According to PBE+D3(BJ), Sb2Se (P4/nmm) has a unit-cell edge length a of 3.588 angstrom, a unit-cell edge length c of 11.83 angstrom, a mass density of 7.030 g cm⁻³ and a nearest-neighbor distance averaged over all atoms of 2.933 angstrom. At the MACE-MPA-0 (machine-learned potential) level, Pd3Rh3SbBi5 (Cm) (+2.4% uniaxial strain along [010], other dimensions held) shows an E_strain of 4.949 meV atom⁻¹ and a σ (uniaxial, tension positive) of 2.951 GPa. According to SevenNet-0 (machine-learned potential), ordered Sn0.5Si0.5O2 (P2) (+1% equibiaxial strain in (001)) has an E_strain of 0.412 meV atom⁻¹ and a ⟨σ∥⟩ (tension positive) of 0.412 GPa. At the HSE06@PBE level, ordered Ba0.5Ca0.5ZrO3 (Pmm2) shows a theoretical minimum direct band gap of 5.521 eV. At the DFT-PBEsol level, hexagonal zinc telluride (P63mc) shows a cell volume per atom of 28.0 A^3/atom. When ZnTe (P63mc) is measured, the volume is 27.59 Å³/atom (diffraction). At the PET-MAD-S 1.6 (machine-learned potential) level, tantalum tetratelluride (TaTe4) (P4/mcc) (-3.6% equibiaxial strain in (001)) shows a lowest zone-center optical phonon frequency (negative if imaginary) of 51.75 cm⁻¹. According to PBE0, rock-salt SrTe (Fm-3m) (-1.2% biaxial strain in the (111) plane) has a theoretical minimum direct band gap of 3.826 eV. Experimentally, unstrained SrTe (Fm-3m) has a smallest direct gap of 3.6 eV (optical spectroscopy). At the DFT-PBE level, TaNbC2 (P3m1) shows a cell volume per atom of 11.2 A^3/atom. At the SCAN level, HfRu2IrO8 (Pmmm) shows a density of states N(E) averaged over approximately EF ± 0.4 eV of 0.490 states/eV per atom. According to DFT (r2SCAN), ordered Hf0.25Ti0.75Si (Pm) (-1.5% equibiaxial strain in (001)) has a first-shell Ti bond distance (max.) of 2.836 angstrom and a strain along the (001) plane normal of 1.345 %. According to DFT-PBEsol, HfZr5N6 (C2/m) (+3% shear strain between [010] and [001]) has a density of states N(E) averaged over approximately EF ± 0.4 eV of 0.301 states/eV per atom, an E_strain of 5.673 meV atom⁻¹ and a shear stress of 5.070 GPa. At the PBE0@PBE level, Li8HfO6 (R-3) (+1.2% biaxial strain in the (11-20) plane) shows a theoretical band gap of 7.99 eV. At the DFT (r2SCAN) level, CuSbSr (P63/mmc) (uniaxial ε_[0001] = +2%, ε⊥ = 0) shows a nearest-neighbor distance averaged over all atoms of 2.889 angstrom, a shortest Sb–X distance (X in the first shell) of 2.606 angstrom and a first-shell Sb bond distance (max.) of 2.606 angstrom. At the GW (G₀W₀@PBE) level, strontium peroxide (SrO2) (I4/mmm) shows a theoretical minimum direct band gap of 5.066 eV. At the MACE-MPA-0 (machine-learned potential) level, Ta2S5 (Cmmm) (remark: without LO-TO splitting) shows a highest-frequency Γ mode without LO–TO splitting of 363 cm⁻¹. At the DFT-PBEsol level, As4CaMgZn4 (P2/m) (-3.6% equibiaxial strain in (001)) shows a first-shell Zn bond distance (max.) of 2.910 angstrom and a strain along the (001) plane normal of 2.551 %. At the DFT-PBEsol level, BrCl2K3 (I4/mmm) (+2% uniaxial strain parallel to [110]) (remark: without LO-TO splitting) shows a highest-frequency Γ mode without LO–TO splitting of 147 cm⁻¹. According to DFT-PBE, CrCu5Y3 (R-3) has a unit-cell edge length a of 8.087 angstrom and a unit-cell edge length c of 17.77 angstrom. At the HSE06@PBE level, CdSSe2Zn2 (Cm) (+1% uniaxial strain parallel to [100]) shows a theoretical minimum direct band gap of 1.831 eV. At the PW91 level, Al3AsP2 (P3m1) shows an electron effective mass of 0.32 m₀. At the DFT (LDA) level, Se2TaTe2W (P3m1) (-1.5% equibiaxial strain in (0001)) shows a theoretical band gap of 0.00 eV. At the BLYP level, Mg5O6Zn (Cmmm) (remark: doubtful: it includes the strain energy of another functional's geometry) shows an E_f of -2.70 eV atom⁻¹. At the PET-OMAD-S (machine-learned potential) level, a sheet of In2SeS (remark: without LO-TO splitting) shows a highest-frequency Γ mode without LO–TO splitting of 272 cm⁻¹. According to LAK, fcc zinc (remark: doubtful) has a DOS at EF of 0.318 states/eV per atom and an average band velocity magnitude at EF of 13.51 10⁵ m/s. At the DFT-PBEsol level, a 2D sheet of aluminum nitride (AlN) shows a directionally averaged hole effective mass (harmonic mean) of 1.477 m₀. According to DFT (r2SCAN), TaNbVN3 (Pm) (-1.2% biaxial strain in the (100) plane) has a first-shell Nb bond distance (max.) of 2.197 angstrom and a strain along the (100) plane normal of 0.680 %. At the DFT-PBEsol level, CsCl-type CuPd shows a cell volume per atom of 13.0 A^3/atom. When CuPd (Pm-3m) is measured, the volume is 13.34 Å³/atom (diffraction). At the DFT-PBEsol level, AgAl2Cu (Pmmm) shows a lowest zone-center optical phonon frequency (negative if imaginary) of 79.08 cm⁻¹. At the DFT-PBE level, As5Fe3NiSb3 (Pm) (remark: doubtful: the average over energy may be far from the value at the Fermi level itself, and can even change the other way) shows a density of states N(E) averaged over approximately EF ± 0.4 eV of 0.444 states/eV per atom. According to MACE-MPA-0 (machine-learned potential), BeCd5S3Se3 (P3m1) has an elastic stiffness coefficient c44 of 12.22 GPa, a Poisson's ratio (Voigt–Reuss–Hill average) of 0.362, a polycrystalline longitudinal sound velocity of 3.784 km/s, a transverse sound velocity vt of the polycrystalline aggregate of 1.761 km/s and a Debye characteristic temperature from elastic data of 199.4 K. At the DFT (r2SCAN) level, T2-B2SiV5 (+2% uniaxial strain parallel to [110]) shows a unit-cell edge length a of 5.800 angstrom, a unit-cell edge length c of 10.65 angstrom, a mass density of 5.644 g cm⁻³, a nearest-neighbor distance averaged over all atoms of 2.182 angstrom, a shortest V–X distance (X in the first shell) of 2.228 angstrom and a first-shell V bond distance (max.) of 2.664 angstrom. When unstrained B2SiV5 (T2, I4/mcm) is measured, a = 5.81, c = 10.79 Å (X-ray powder diffraction). At the MACE-MPA-0 (machine-learned potential) level, Ge2Ni3SiTi3 (P-6) shows an isotropic shear modulus μ (Hill approximation) of 73.86 GPa, a modulus of elasticity (Hill average) of 191.2 GPa, an elastic stiffness coefficient c11 of 221.1 GPa, an elastic stiffness coefficient c12 of 94.16 GPa, an elastic stiffness coefficient c13 of 132.6 GPa and an elastic stiffness coefficient c33 of 245.3 GPa.